According to GLLB-SC, a (10-10)-oriented surface of cadmoselite (cadmium selenide) (7.4 Å film) has a calculated band gap of 2.5 eV. Experiment gives bulk CdSe (P63mc) a band gap of 1.7 eV (bulk).
At the GGA-PBE level, a (100)-oriented surface of monoclinic palladium diphosphide (C2/c) (5.9 Å film) (remark: doubtful: the gap is so narrow that the bands may be crossed or inverted) shows a calculated band gap of 0.1 eV. Measurements on bulk PdP2 (C2/c) find a band gap of 0.65 eV.
According to LDA, α-platinum dioxide (P-3m1) has a calculated band gap of 1.2 eV. Experimentally, PtO2 (P-3m1) has a band gap of 1.3 eV (film, optical).
According to r²SCAN, monoclinic Y2AgAuTi4O12 (Pm) has a calculated band gap of 1.8 eV.